Ca$_3$CoNb$_2$O$_9$ (P$\bar{3}$m1, trigonal) by CHGNet 0.3.0 (machine-learned potential) (remark: without LO-TO splitting) → highest zone-center phonon 909 cm-1
KV$_2$S$_2$O (P4/mmm, tetragonal) by DFT-PBEsol → lattice constant a 3.866 Å, lattice constant c 6.892 Å, density 3.564 g/cm³, mean distance to the nearest neighbour 2.349 Å, shortest distance from K to its first shell of neighbours 3.318 Å, longest distance from K to its first shell of neighbours 3.951 Å
FeCo$_3$Al$_2$ (P4/mmm, tetragonal), +0.5% uniaxial strain along [001] by DFT-r2SCAN → magnetic moment 0.87 μB/atom
Pb2PtO2F2 (I4/mmm), on the lattice of Ba2PtO2F2 by OFR2 → calculated band gap 0.00 eV
BaTiO3 (Amm2) by MGGAC → calculated smallest direct gap 3.159 eV [lab value: BaTiO3 (tetragonal, P4mm): smallest direct gap = 3.13 eV (single crystal, 298 K, from k^2 extrapolation, optical absorption edge)]
Pt2PbGa2 (P63/mmc) by vdW-DF3-opt1 → density of states within about 0.2 eV of the Fermi level 0.367 states/eV per atom
Sb$_2$InSn (P4/mmm, tetragonal) by DFT-PBEsol → bulk modulus 59 GPa
K$_2$MnS$_2$ (Ibam, orthorhombic), +0.75% uniaxial strain along [100] by DFT-PBEsol → calculated band gap 0.70 eV
lithium metatantalate (Pnma, orthorhombic) by DFT-PBEsol → volume 10.2 Å³/atom [lab value: LiTaO3 (R3c): volume = 10.56 Å³/atom (diffraction)]
Ti$_3$S$_2$Se$_2$Te$_2$ (P3m1, trigonal) by r²SCAN+rVV10 → density of states within about 0.2 eV of the Fermi level 0.552 states/eV per atom
Li$_6$PO$_5$Br (F$\bar{4}$3m, cubic) by DD-PBE0 → calculated band gap 8.70 eV
calcium zirconium trioxide (R$\bar{3}$c, rhombohedral) by DFT-PBEsol (remark: without LO-TO splitting) → highest zone-center phonon 784 cm-1